First-principles data

lanthanum indate [P6_3/mmc], +1.2% biaxial strain in the (0001) plane by r²SCAN -> mean atomic volume 15.9 Å^3/atom; vs measured: unstrained LaInO3 (Pnma): volume 13.97 Å³/atom (295 K, diffraction)
NiAs-type magnesium selenide [P6_3/mmc] by GGA-PBEsol -> computed smallest valence-to-conduction band gap at the same k-point 2.354 eV; vs measured: MgSe (zinc blende, F-43m): band gap 4.05 eV (300 K)
CoCuNi2 [P2/m] by GGA-PBEsol -> mean atomic volume 10.6 Å^3/atom
potassium metagallate [I-42d] by LDA -> elastic Debye temperature θ_D 368.5 K
CdSc3O [Pm-3m] by HSE -> mean atomic volume 17.4 Å^3/atom
Rh3Al [I4/mmm], on the lattice of Ag3Al by HSE -> electronic density of states near the Fermi level (within about 0.2 eV) 0.511 states/eV per atom, mean Fermi velocity ⟨v_F⟩ 2.981 10⁵ m/s
Mg4InNbO8 [F-43m] by LDA (remark: doubtful: it includes the strain energy of another functional's geometry) -> formation energy -2.80 eV atom⁻¹
WMnFeAl [F-43m], +2% biaxial strain in the (001) plane, other dimensions held by r²SCAN -> lowest zone-center optical phonon frequency (negative if imaginary) 170.5 cm⁻¹
Li2AlIrO4 [P2/m] by GGA-PBEsol (remark: without LO-TO splitting) -> highest Γ-point phonon frequency 606 cm⁻¹
ScInN2 [R3m] by GGA-PBEsol -> lowest zone-center optical phonon frequency (negative if imaginary) 106.1 cm⁻¹, average ε_∞ 7.121, isotropically averaged refractive index n(λ → ∞) 2.668
Na2SrPbBr6 [R3] by GGA-PBEsol (remark: doubtful) -> m_h* (harmonic average over directions) 2.208 m₀
BaRuSb [P4/nmm] by r²SCAN -> computed energy band gap 0.00 eV
iron tetrafluoride [Cmmm] by r2SCAN+rVV10 (remark: not the ground state) -> mean atomic volume 12.1 Å^3/atom
Pt5Au [P4/mmm] by PET-OMAD-S (machine-learned potential) -> mean atomic volume 15.3 Å^3/atom
MgPb2I6 [C2/m], +3% uniaxial strain along [010], other dimensions held by PET-MAD-S 1.6+D3(BJ) (machine-learned potential) -> lowest zone-center optical phonon frequency (negative if imaginary) 18.65 cm⁻¹
ZrHfS3Te [P3m1], -1% biaxial strain in the (0001) plane by r2SCAN+rVV10 -> electronic density of states near the Fermi level (within about 0.2 eV) 0.235 states/eV per atom, strain energy 2.325 meV atom⁻¹, avg. in-plane stress (+ = tension) -1.292 GPa
Ru5Al [P-6m2] by HSE -> computed energy band gap 0.00 eV
Ti6Ge2Si [P-62m] by optPBE-vdW -> formation energy -0.63 eV atom⁻¹
K2PdS2 [Immm] by r²SCAN -> formation energy -1.10 eV atom⁻¹
W2MoAl [Ama2] by r2SCAN+SOC -> mean atomic volume 15.3 Å^3/atom
La5YO9 [P3m1] by DD-r2SCANH -> computed energy band gap 6.11 eV
Ba2ZrSnO6 [P4/mmm] by GGA-PBEsol -> static relative permittivity 34.1
Ti3ZnAl3Si2 [P-62m], on the lattice of Sc3ZnAl3Si2 by mTASK -> electronic density of states near the Fermi level (within about 0.2 eV) 0.449 states/eV per atom, spin polarisation of the electronic states near the Fermi level 26.03 %, highest spin magnetic moment among all atomic sites 1.302 μ_B
vanadium monohydride [Cccm] by r²SCAN -> theoretical density 5.478 g/cm³, mean nearest-neighbour distance 1.763 Å, lattice parameter a 3.178 Å, lattice parameter b 4.419 Å, lattice parameter c 4.487 Å, mean distance between the vanadium site and the 4 closest atoms 1.763 Å; vs measured: VH (phase not stated): density 5.4 g/cm³